First-principles data

Crystal	Space group	Case	Functional	Remark	Result	experiment
AuBaGe	P2_13	-	r2SCAN	-	quadrupole coupling size (Au) 507 MHz; highest NQR line (Au) 254 MHz; field gradient Vzz (Ge) -1.60 ×10²¹ V/m²; quadrupole coupling size (Ge) 7.56 MHz; highest NQR line (Ge) 1.26 MHz	-
C6H4CuNO2	Fdd2	-	r2SCAN+rVV10 shifted to the HSE06 gap	-	onset of direct absorption at 10 per μm 2.47 eV	-
Sn3AuK	I4mm	197Au Mössbauer spectrum	r2SCAN	-	quadrupole splitting (Au) -0.92 mm/s; field gradient Vzz (Au) -8.66 ×10²¹ V/m²; field gradient's asymmetry (Au) 0.00	-
Cu2RhNi	C2/m	-	r2SCAN	-	Curie temperature 118 K; mean field temperature 212 K; magnon bandwidth 442 meV	-
Ir4ScB4	P4_2/nmc	-	r2SCAN	-	quadrupole coupling size (Ir) 191 MHz; highest NQR line (Ir) 109 MHz; field gradient's asymmetry (B) 0.62	-
CsCl-type EuS	-	-	r2SCAN+U	-	Curie temperature 38 K; mean field temperature 56 K; Curie Weiss temperature 56 K; magnon bandwidth 6.8 meV; spin wave stiffness 7.2 meV Å²; exchange stiffness 0.44 pJ/m	EuS (Fm-3m): Curie-Weiss temperature = 19 K; EuS (rock-salt, Fm-3m): Curie temperature = 16.6 K
AuLaBaTe2Se	Cmcm	-	r2SCAN + SOC	The undoped crystal's own electrons and holes change the coefficient by 10 μV/K or more up to 10¹⁸ per cm³ at 900 K, and the second set's often at heavier doping and lower temperature too. Those values hang on the gap, and on giving electrons and holes the same relaxation time. r2SCAN usually makes a gap too narrow. HSE06 gives these bands a gap of 1.31 eV	undoped Seebeck coefficient (a, 600 K) -20 μV/K	-
GaAu2Ca	R-3m	-	r2SCAN	-	field gradient Vzz (Au) 20.7 ×10²¹ V/m²; field gradient's asymmetry (Au) 0.00	-
cobalt-zirconium glass (87 at.% Co and 13 at.% Zr)	-	-	r2SCAN	a learned potential made the glass; the density missed its lab check	Young's modulus 129.007 GPa; mean coordination by solid-angle shells 12.495; mean bond length by solid-angle shells 2.595 Å	-
GaV	P4/mmm	-	r2SCAN	The state that began with all its spins parallel has lost its moments, and lies 93 meV per spin above this order in r2SCAN, which is far less than parallel spins do in the model. So its spins don't follow the model, and none of these values can be relied on	fastest magnon speed 160 km/s	-
Cu2AgSbSe4	I-42m	-	HSE06 + SOC	-	undoped Seebeck coefficient with scattering by density of states (300 K) -440 μV/K; undoped Seebeck coefficient with scattering by density of states (600 K) -211 μV/K; undoped Seebeck coefficient with scattering by density of states (900 K) -146 μV/K	-
Ir6Mn2B	Fm-3m	-	r2SCAN + SOC	-	orbital moments (spins along c, Mn) 0.057 μB; orbital moments (spins along a, Mn) 0.066 μB	-